Calculated properties

Crystal, Space group, Theory, Remark, Result, experimental value
LaNiAl, P-62m, DFT (PBE), -, mass density 6.130 g/cm3; mean nearest-neighbour (NN) spacing 2.787 Å; length of lattice vector a 7.134 Å; length of lattice vector c 4.141 Å; mean distance d_avg of the 11 nearest atoms from the La site 3.159 Å, -
SrFe2TiO6, R32, DFT (PBEsol), not the ground state, mass density 5.484 g/cm3; mean nearest-neighbour (NN) spacing 1.914 Å; length of lattice vector a 5.256 Å; length of lattice vector c 13.03 Å; mean distance d_avg of the 6 nearest atoms from the Fe site 1.949 Å, -
rock-salt TiC, -, DFT-LDA, -, mass density 5.125 g/cm3; mean nearest-neighbour (NN) spacing 2.133 Å; length of lattice vector a 4.265 Å; mean distance d_avg of the 6 nearest atoms from the Ti site 2.133 Å, "density = 4.95 g/cm³ (theoretical (fully dense)), a = 4.33 Å (fcc)"
wurtzite MgS, P63mc, DFT (PBE), -, mass density 2.031 g/cm3; mean nearest-neighbour (NN) spacing 2.463 Å; length of lattice vector a 4.050 Å; length of lattice vector c 6.486 Å; mean distance d_avg of the 4 nearest atoms from the S site 2.465 Å, MgS (Fm-3m): density = 2.68 g/cm³ (pycnometry)
GaAs, -, DFT (PBEsol), -, mass density 5.214 g/cm3; mean nearest-neighbour (NN) spacing 2.464 Å; length of lattice vector a 5.690 Å; smallest separation between any gallium atom and another atom 2.464 Å, "density = 5.317 g/cm³ (zincblende, 300 K), a = 5.65 Å (zincblende, 298 K)"
Zn3Se2Te, Imm2, DFT (PBE), -, mass density 5.255 g/cm3; mean nearest-neighbour (NN) spacing 2.511 Å; length of lattice vector a 4.162 Å; b-axis lattice constant 12.47 Å; length of lattice vector c 5.864 Å; mean distance d_avg of the 4 nearest atoms from the Zn site 2.547 Å, -
ordered Sn0.2Ge0.8Se, Cm, DFT (PBEsol), -, "mass density 5.852 g/cm3; mean nearest-neighbour (NN) spacing 2.680 Å; length of lattice vector a 6.887 Å; b-axis lattice constant 19.92 Å; length of lattice vector c 4.028 Å; ∠(a, c) of the conventional cell 124.3 °", -
VPtS4, P2/m, rev-vdW-DF2, -, "mass density 5.734 g/cm3; mean nearest-neighbour (NN) spacing 2.383 Å; length of lattice vector a 5.283 Å; b-axis lattice constant 3.421 Å; length of lattice vector c 5.998 Å; ∠(a, c) of the conventional cell 90.04 °", -
CO2, P42/mnm, DFT (PBE), -, mass density 2.370 g/cm3; mean nearest-neighbour (NN) spacing 1.469 Å; length of lattice vector a 5.359 Å; length of lattice vector c 2.148 Å; mean distance d_avg of the 6 nearest atoms from the C site 1.695 Å, "CO2 (dry ice, Pa-3): density = 1560 kg/m³, or 1.56 g/cm³"
SnO2, P6222, r2SCAN meta-GGA, -, mass density 3.670 g/cm3; mean nearest-neighbour (NN) spacing 1.925 Å; length of lattice vector a 5.989 Å; length of lattice vector c 6.585 Å; mean distance d_avg of the 4 nearest atoms from the Sn site 1.925 Å, "SnO2 (tetragonal, P42/mnm): density = 6.9 g/cm³"
CsCl-type MgLu, -, DFT (PBE), -, mass density 6.406 g/cm3; mean nearest-neighbour (NN) spacing 3.225 Å; length of lattice vector a 3.724 Å; mean distance d_avg of the 8 nearest atoms from the Lu site 3.225 Å, a = 3.727 Å (diffraction)
Ta3MnS6, P63/mcm, DFT-LDA, -, mass density 8.433 g/cm3; mean nearest-neighbour (NN) spacing 2.315 Å; length of lattice vector a 5.611 Å; length of lattice vector c 11.41 Å; mean distance d_avg of the 6 nearest atoms from the Mn site 2.260 Å, -
InScO3, C2/m, DFT (PBE), -, "mass density 5.283 g/cm3; mean nearest-neighbour (NN) spacing 2.070 Å; length of lattice vector a 12.10 Å; b-axis lattice constant 3.253 Å; length of lattice vector c 6.902 Å; ∠(a, c) of the conventional cell 106.0 °", -
Li2MnO3, C2/m, DFT (PBEsol), not the ground state, "mass density 2.806 g/cm3; mean nearest-neighbour (NN) spacing 1.790 Å; length of lattice vector a 9.516 Å; b-axis lattice constant 5.561 Å; length of lattice vector c 5.452 Å; ∠(a, c) of the conventional cell 106.6 °", "Li2MnO3 (monoclinic C/2m, C2/m): density = 3.868 g/cm³ (powder, pycnometry)"
GeBiSbS4, I-4m2, DFT (PBE), -, mass density 5.208 g/cm3; mean nearest-neighbour (NN) spacing 2.755 Å; length of lattice vector a 5.565 Å; length of lattice vector c 10.95 Å; mean first-shell distance at the S site 2.774 Å, -
cubic perovskite CaSnO3, Pm-3m, DFT-LDA, -, mass density 5.432 g/cm3; mean nearest-neighbour (NN) spacing 2.157 Å; length of lattice vector a 3.984 Å; mean distance d_avg of the 12 nearest atoms from the Ca site 2.817 Å, "a = 3.8 Å (diffraction); CaSnO3 (perovskite type, Pnma): density = 5.572 g/cm³ (X-ray cell volume)"
ordered W0.5Mo0.5S2, P-6m2, PBE+D3(BJ), -, mass density 6.513 g/cm3; mean nearest-neighbour (NN) spacing 2.403 Å; length of lattice vector a 3.151 Å; length of lattice vector c 12.10 Å; mean distance d_avg of the 3 nearest atoms from the S site 2.403 Å, -
ScGe2SbSe5, P3m1, rVV10, -, mass density 5.166 g/cm3; mean nearest-neighbour (NN) spacing 2.780 Å; length of lattice vector a 4.028 Å; length of lattice vector c 16.17 Å; mean first-shell distance at the Se site 2.837 Å, -
Ti4WCN4, P3m1, DFT (PBEsol), -, mass density 7.490 g/cm3; mean nearest-neighbour (NN) spacing 2.118 Å; length of lattice vector a 2.883 Å; length of lattice vector c 13.66 Å; mean distance d_avg of the 6 nearest atoms from the Ti site 2.162 Å, -
ordered Ta0.5Nb0.5Bi, C2, DFT (PBE), -, "mass density 12.35 g/cm3; mean nearest-neighbour (NN) spacing 2.885 Å; length of lattice vector a 5.438 Å; b-axis lattice constant 12.59 Å; length of lattice vector c 8.588 Å; ∠(a, c) of the conventional cell 108.3 °", -
Mn2Fe4HgGe, R-3m, DFT (PBE), not the ground state; doubtful, mass density 9.732 g/cm3; mean nearest-neighbour (NN) spacing 2.433 Å; length of lattice vector c 20.77 Å, -
B32 LiCd, -, DFT (PBEsol), -, mass density 5.562 g/cm3; mean nearest-neighbour (NN) spacing 2.850 Å; length of lattice vector a 6.582 Å; mean distance d_avg of the 8 nearest atoms from the Cd site 2.850 Å, a = 6.701 Å (NaTl type (B32))
MnRu, Amm2, DFT (PBEsol), -, mass density 10.83 g/cm3; mean nearest-neighbour (NN) spacing 2.525 Å; length of lattice vector a 4.051 Å; b-axis lattice constant 2.612 Å; length of lattice vector c 4.522 Å; mean distance d_avg of the 12 nearest atoms from the Ru site 2.568 Å, -
Ba2CuSe3, P-6, r2SCAN meta-GGA, -, mass density 4.036 g/cm3; mean nearest-neighbour (NN) spacing 2.606 Å; length of lattice vector a 7.510 Å; length of lattice vector c 4.845 Å; mean first-shell distance at the Se site 2.312 Å, -